Simulation summary

[PBEsol] rhombohedral Fe3Li3TeO8 (R-3m, no. 166), +1.6% [0001] uniaxial strain, lateral dimensions fixed: highest spin magnetic moment among all atomic sites = 3.744 μ_B, total energy per atom referenced to zero strain = 0.824 meV atom⁻¹, applied uniaxial stress (σ > 0 for tension) = 2.076 GPa
[GFN1-xTB (tight binding)] In5PAs4 (I-4) (remark: without LO-TO splitting): highest-frequency Γ mode without LO–TO splitting = 326 cm^-1
[HSE06] SnSSe (Cc) (remark: doubtful: it includes the strain energy of another functional's geometry): energy per atom referenced to the I212121 atomic arrangement = -0.411 meV atom⁻¹
[PET-OMat-S (machine-learned potential)] trigonal Ru-Ir-Ni compound RuIrNi (P3m1, no. 156): C44 = 119.0 GPa, Poisson's ratio from the Hill-averaged bulk and shear moduli = 0.270, longitudinal sound velocity vl (polycrystalline) = 5.566 km/s, vt (polycrystal) = 3.125 km/s, Debye characteristic temperature from elastic data = 437.7 K
[MACE-MPA-0 (machine-learned potential)] cubic Mn-Co-Pb compound MnCoPb (F-43m, no. 216) (remark: without LO-TO splitting): highest-frequency Γ mode without LO–TO splitting = 183 cm^-1
[PBE] fcc iron (remark: not the ground state): cell volume per atom = 10.5 Å^3/atom [experiment: volume 11.58 Å³/atom (diffraction)]
[PET-MAD-S 1.6+D3(BJ) (machine-learned potential)] rhombohedral ordered Cd0.2Hg0.8S (R3m, no. 160): shear modulus (VRH average) = 11.22 GPa, E_VRH = 31.63 GPa, C11 = 78.43 GPa, C12 = 50.56 GPa, C13 = 45.36 GPa, C33 = 82.24 GPa
[PBEsol] siderite (iron carbonate) (R-3c, no. 167), +3% [1-100] uniaxial strain, lateral dimensions fixed: magnetic moment = 0.80 μB per atom
[HSE06] Ti4S4Te3Se, two-dimensional crystal (remark: doubtful): CBM depth below vacuum = 4.55 eV
[HSE06@PBE] tetragonal barium lead tin oxide BaPbSn2O6 (P4/mmm, no. 123): calculated band-gap energy = 2.84 eV
[TPSS] zincblende technetium mononitride (remark: doubtful: it includes the strain energy of another functional's geometry): ΔE relative to the NiAs-type structure = 120.3 meV atom⁻¹
[GW (G0W0@PBEsol)] orthorhombic calcium aluminum hafnium oxide CaAl2HfO6 (Imm2, no. 44): calculated lowest direct bandgap = 6.332 eV
[r2SCAN] tetragonal sodium manganese indium telluride NaMn2InTe4 (I-42m, no. 121), uniaxial strain ε = +4.5% along [110]: magnetic moment = 0.00 μB per atom
[r2SCAN] monoclinic scandium gallium aluminum oxide Sc2GaAlO6 (Cm, no. 8), in the unit cell of In2GaAlO6 (remark: doubtful: two programs disagree under PBEsol): harmonic mean of the directional hole effective masses = 2.438 m_0
[r2SCAN] KCdSb (P4/nmm) (remark: doubtful): lowest optical-branch frequency at the BZ center (negative for an imaginary mode) = 26.60 cm^-1
[SevenNet-0 (machine-learned potential)] orthorhombic Nb3Ta2C2N3 (Amm2, no. 38): ΔEf = -0.67 eV atom⁻¹
[PBE] InAlN2 (P3m1): cell volume per atom = 13.3 Å^3/atom
[PBE] orthorhombic Li3PO4 (lithium phosphate) (Pmn2_1, no. 31), in the unit cell of Li3VO4: mean NN distance = 1.728 Å, ⟨dNN⟩ (P site, 4-fold coordination) = 1.569 Å
[PBE] rhombohedral samarium iron gallium carbide Sm2Fe15Ga2C3 (R-3m, no. 166): ΔEf = -0.11 eV atom⁻¹
[PBEsol] AlAs (aluminum arsenide): low-frequency dielectric constant = 11.6 [experiment: static permittivity 10.06 (300 K)]
[PBEsol] orthorhombic AgGaS2 (silver thiogallate) (Pmn2_1, no. 31): cell volume per atom = 21.2 Å^3/atom [experiment: AgGaS2 (I-42d): volume 21.30 Å³/atom (diffraction)]
[rev-vdW-DF2] MoSi2-type AlAu2 (I4/mmm, no. 139) (remark: without LO-TO splitting): highest-frequency Γ mode without LO–TO splitting = 191 cm^-1
[PBEsol] cubic CrS2 (chromium disulfide) (Fd-3m, no. 227), magnetic moments reversed on every other (001) plane: crystallographic density Dx = 3.973 g/cm^3, mean NN distance = 2.307 Å
[PBE] trigonal Ga3NAs2 (P3m1, no. 156), uniaxial strain ε = -0.5% along [0001]: average lateral strain = 0.115 %